Simulation summary

- TiMoTe4 in C2/m, uniaxially strained by +1% along [010]: DFT (LDA) density of states within about 0.4 eV of the Fermi energy 0.724 states/eV per atom
- YTaO4 in I-4m2: vdW-DF2 formation enthalpy -3.6 eV atom⁻¹; vs observed: YTaO4 (M' monoclinic, P2/c): formation enthalpy -2067 kJ/mol (powder, 298 K, oxide melt solution calorimetry with literature oxide enthalpies)
- Sc5InN6 in P2/m: MACE-MPA-0 (machine-learned potential) formation enthalpy -1.6 eV atom⁻¹
- CdZnSeTe in P3m1: DFT-PBE V/N 30 Å³ per atom
- ZrMoS4 in P-6m2: SCAN (remark: doubtful) density of states within about 0.2 eV of the Fermi energy 0.140 states/eV per atom
- TaCrC2 in P4/mmm: DFT-PBE (remark: without LO-TO splitting) highest optical phonon frequency at Γ 638 cm^-1
- 10H-ZnS in P63mc, ε_biax = +1% in the (0001) plane: PET-MAD-S 1.6+D3(BJ) (machine-learned potential) V/N 20 Å³ per atom; vs observed: unstrained ZnS (10-layer polytype, P63mc): volume 19.76 Å³/atom (diffraction)
- SiC in C2/c: DFT-PBEsol V/N 10 Å³ per atom; vs observed: SiC (24-layer polytype, R3m): volume 10.37 Å³/atom (diffraction)
- SrZnSeTe in R3m: DFT-PBEsol V/N 27 Å³ per atom
- AgAu3O8 in Amm2: AM05 density of states within about 0.4 eV of the Fermi energy 0.328 states/eV per atom
- Fe3Co3Ni4 in P4mm: DFT-PBE unit-cell parameter a 2.495 Å, c-axis length 17.89 Å, density 8.634 g/cc, nearest-neighbor distance averaged over all atoms 2.485 Å, shortest center-to-vertex distance in the Fe coordination polyhedron 2.495 Å, longest Fe–X distance (X = first-shell neighbor) 2.543 Å
- Mo2S2SeTe in P3m1, -2% uniaxial strain along [11-20]: PBE+D3(BJ) unit-cell parameter a 3.252 Å, c-axis length 12.65 Å, density 6.712 g/cc, nearest-neighbor distance averaged over all atoms 2.489 Å, shortest center-to-vertex distance in the S coordination polyhedron 2.413 Å, longest S–X distance (X = first-shell neighbor) 2.432 Å
- LiAgGa2S4 in I-42m: DFT-PBEsol V/N 20 Å³ per atom
- CaBa3O8 in R-3: DFT (LDA) CBM effective mass 0.70 m_e
- WMoS2Se2 in P-6m2, +1.5% biaxial strain in the (0001) plane: DFT (LDA) E(ε) − E(0) 6.389 meV atom⁻¹, mean biaxial stress (tension positive) 3.918 GPa
- HfZrC2 in P4/mmm: PET-MAD-S 1.6 (machine-learned potential) V/N 13 Å³ per atom
- SrGaGeH in P3m1, ε_biax = +2% in the (10-10) plane: DFT-r2SCAN wavenumber of the lowest-lying optical phonon at the Brillouin zone centre (negative if imaginary) 107.1 cm^-1
- Al2NP in R3m, -1.5% uniaxial strain along [0001]: PET-OMat-S+D3(BJ) (machine-learned potential) wavenumber of the lowest-lying optical phonon at the Brillouin zone centre (negative if imaginary) 148.2 cm^-1
- Ba2SrWO6 in R-3, uniaxially strained by +0.5% along [0001]: DFT-HSE06 computed band gap 4.5 eV
- FePt3B4 in Pm: DFT-PBEsol formation enthalpy -0.1 eV atom⁻¹
- KBiS2 in R-3m: DFT-r2SCAN formation enthalpy -0.9 eV atom⁻¹
- MoRhCo2 in P3m1: vdW-DF-cx (remark: doubtful: it includes the strain energy of another functional's geometry) formation enthalpy 0.1 eV atom⁻¹
- Sc2In3AlN6 in Amm2, uniaxially strained by +3% along [010]: PET-MAD-S 1.6 (machine-learned potential) E(ε) − E(0) 7.118 meV atom⁻¹, uniaxial stress (tension positive) 6.229 GPa
- NaCrSe2 in C2/m: mBJ (remark: not the ground state) computed band gap 1.7 eV